First-principles data

tetragonal Sr2TiHfO6 (P4/mmm, No. 123) by DFT (PBEsol) (remark: doubtful) -> electron band mass 0.64 m_e
Cu3Au-type PdCu3, (111)-plane biaxial strain: -1% by WC -> density of electronic states g(E) within roughly 0.2 eV on either side of the Fermi level 0.372 states/eV per atom, Fermi velocity averaged over the Fermi surface 6.351 10⁵ m/s, elastic strain energy 2.944 meV per atom, mean in-plane stress σ_∥ (positive = tensile) -3.225 GPa
orthorhombic AlB5N4P2 (Amm2, No. 38) by r²SCAN+D3(BJ) (remark: doubtful: it includes the strain energy of another functional's geometry) -> heat of formation -0.49 eV/atom
L12 AgAu3 (Pm-3m, No. 221) by EAM (force field) -> mean atomic volume 16.8 Å3/atom
rhombohedral InBBi2 (R3m, No. 160) by DFT (PBEsol) -> crystallographic density D_x 8.540 g/cm3, mean nearest-neighbour (NN) spacing 2.533 Å, a-axis lattice constant 3.618 Å, lattice parameter c 27.97 Å, mean first-shell distance at the Bi site 2.317 Å
rhombohedral CdZn4SSe4 (R3m, No. 160) by PET-OMAD-S (machine-learned potential) (remark: without LO-TO splitting) -> highest phonon wavenumber at q = 0 (without LO–TO splitting) 315 1/cm
hcp Cu (P63/mmc, No. 194), +3% biaxial strain in (11-20), no Poisson relaxation by MACE-MPA-0 (machine-learned potential) -> elastic strain energy 18.15 meV per atom, mean in-plane stress σ_∥ (positive = tensile) 7.476 GPa
orthorhombic MgSiSb2 (Pna21, No. 33) by PET-MAD-S 1.6 (machine-learned potential) -> mean atomic volume 30.2 Å3/atom
CuC5N3H4S (P21), at 6 GPa by PBE+D3(BJ) (remark: doubtful) -> m_h* (harmonic average over directions) 1.428 m_e
cubic Ta (Fm-3m, No. 225) by DFT-LDA (remark: doubtful: the cell is unstable against strain in DFT) -> C11 81.12 GPa, C12 276.2 GPa, C44 25.53 GPa
rhombohedral graphite (C) (R-3m, No. 166), C2/m starting geometry by GFN1-xTB (tight binding) -> bulk modulus 180 GPa [observed: C (diamond, Fd-3m): bulk modulus = 442 GPa]
Heusler ScCu2In (Fm-3m) by DFT (PBE) -> mean atomic volume 16.6 Å3/atom [observed: volume = 16.09 Å³/atom (diffraction)]